r2SCAN+rVV10 predicts that Cs2AgGaF6 (cesium silver gallium fluoride) (space group No. 12) has a ΔE_f of -2.7 eV atom⁻¹.

Measurements on Ti2Ga (P63/mmc) find a formation enthalpy of -117 kJ/mol, or -0.4042 eV/atom (powder, 298 K, direct synthesis calorimetry). r2SCAN gives Ti2Ga (space group P63/mmc) a ΔE_f of -0.5 eV atom⁻¹.

HSE06 gives Ca3GeO (space group No. 20) a ΔE_f of -1.6 eV atom⁻¹.

r2SCAN+rVV10 predicts that triclinic iridium ditelluride (space group No. 2) has a ΔE_f of -0.3 eV atom⁻¹.